Computed values

Crystal	Symmetry	System	Functional	Remark	Result	lab value
TlPbI3	No. 63	-	LDA	-	hole conductivity effective mass (directional harmonic mean) 0.763 m_e	-
Ba2WReO6	No. 225	-	CHGNet 0.3.0 (machine-learned potential)	-	average volume per atom 14.2 A^3/atom	-
In3AlAs3Bi	Amm2	-	PBEsol	-	bulk modulus B 51 GPa	-
Hf3P2S3	No. 189	+3.6% axial strain in the [11-20] direction	r²SCAN+rVV10	-	density of states within about 0.2 eV of the Fermi energy 0.129 states/eV per atom	-
MgZnO2	No. 8	+1.5% axial strain in the [001] direction	r2SCAN	-	computed smallest direct gap 2.339 eV	MgZnO2 (alloy, P63mc): band gap = 4.5 eV (film)
18R-ZnS	-	-0.5% axial strain in the [0001] direction	Stillinger-Weber (force field)	-	average volume per atom 19.7 A^3/atom	unstrained ZnS (4-layer polytype, P63mc): volume = 19.81 Å³/atom (diffraction)
Sr2HfSnO6	No. 12	-	MACE-MPA-0 (machine-learned potential)	-	Voigt–Reuss–Hill shear modulus 80.97 GPa; isotropic Young's modulus in the Voigt–Reuss–Hill (VRH) scheme 205.8 GPa; polycrystalline Poisson's ratio ν (Hill average) 0.271; polycrystalline longitudinal sound velocity 6.134 km s⁻¹; transverse acoustic velocity vT in polycrystalline form 3.437 km s⁻¹; θD^el 475.1 K	-
zincblende SiGe	-	-	PET-OMat-S (machine-learned potential)	-	Voigt–Reuss–Hill shear modulus 53.24 GPa; isotropic Young's modulus in the Voigt–Reuss–Hill (VRH) scheme 128.3 GPa; energy relative to the P3m1 phase -0.33 meV atom⁻¹	-
HfGeO4	P-4m2	-	HSE06	-	computed bandgap 2.45 eV	-
Na2TaNbO6	P4mm	-	r2SCAN	-	computed bandgap 2.16 eV	-
beta-BaCu2S2	-	-	PBEsol	-	Voigt–Reuss–Hill shear modulus 35.09 GPa; isotropic Young's modulus in the Voigt–Reuss–Hill (VRH) scheme 91.47 GPa; elastic stiffness c11 147.7 GPa; elastic stiffness c12 31.62 GPa; elastic stiffness c13 53.38 GPa	-
1T-SnSe2	No. 164	-	PBE+D3(BJ)	without LO-TO splitting	ω_max(Γ) 240 cm-1	-
PbCaSb4O12	No. 162	-	AM05	-	computed smallest direct gap 2.899 eV	-
W4PI	No. 99	-	rev-vdW-DF2	-	density of states within about 0.2 eV of the Fermi energy 0.679 states/eV per atom	-
KNaNb2O6	R3	-	r2SCAN	-	ΔEf -2.80 eV/atom	-
MgZnSe2	R3m	-0.75% biaxial strain in the (0001) plane	LDA	-	E(ε) − E(0) 0.979 meV atom⁻¹; avg. in-plane stress (+ = tension) -0.834 GPa	-
MgO2	No. 166	-	revTPSS	doubtful: it includes the strain energy of another functional's geometry	energy relative to the Pa-3 phase 85.70 meV atom⁻¹	-
Sn2Pt2S7Se	Cm	-1.5% uniaxial strain along [100]	PBE+D3(BJ)	-	average electron effective mass 0.43 m_e	-
Sr2ZrTiO6	No. 225	-	PBE	-	ΔEf -3.22 eV/atom	-
Sn5ZnO6	No. 25	-1% axial strain in the [010] direction	PBE+D3(BJ)	-	average electron effective mass 0.48 m_e	-
RbKBi2O4	No. 5	-	SevenNet-0+D3(BJ) (machine-learned potential)	-	ΔEf -1.48 eV/atom	-
Zr4Ti2NbMoSi8	No. 8	-	PBE	-	smallest first-neighbour distance of molybdenum 2.654 Å; maximum distance from Mo to its first-shell neighbors 2.784 Å	-
NaGaBr4	No. 63	-	LDA	-	hole conductivity effective mass (directional harmonic mean) 1.605 m_e	-
antifluorite Li2Te	Fm-3m	-	r²SCAN+D3(BJ)	-	average electron effective mass 0.35 m_e	-
ThPd4Al8	No. 139	-	PET-OMat-S (machine-learned potential)	-	average volume per atom 16.7 A^3/atom	-
Mn2FeCo	No. 99	(110) plane strained biaxially by -0.75%	MEAM (force field)	-	average volume per atom 11.7 A^3/atom	-
Ga3AlP4	No. 38	at 1.5 GPa	LDA	-	average volume per atom 19.8 A^3/atom	-
NbSnS3Se	No. 156	-	PBE	doubtful: it includes the strain energy of another functional's geometry	ΔEf -0.57 eV/atom	-
Hf2CoNi3Si4	No. 21	-	PW91	-	computed bandgap 0.00 eV	-
NiCdO4	No. 74	-	PBEsol	-	density of states within about 0.4 eV of the Fermi energy 0.299 states/eV per atom	-
Cd2Zn4S3Te3	No. 8	(001) plane strained biaxially by +1%	r²SCAN+D3(BJ)-ATM	-	computed smallest direct gap 1.031 eV	-
β-BiI	-	-	PET-OMAD-S+D3(BJ) (machine-learned potential)	-	average volume per atom 35.7 A^3/atom	volume = 39.78 Å³/atom (diffraction)